Simulation summary

Calculations on rocksalt AgCl (#225) with HSEsol yield an atomic volume of 21 A^3/atom. In experiments on it, the volume is 21.33 Å³/atom (diffraction).

Calculations on Ga₂NiMn (#139) with r²SCAN yield an atomic volume of 13 A^3/atom.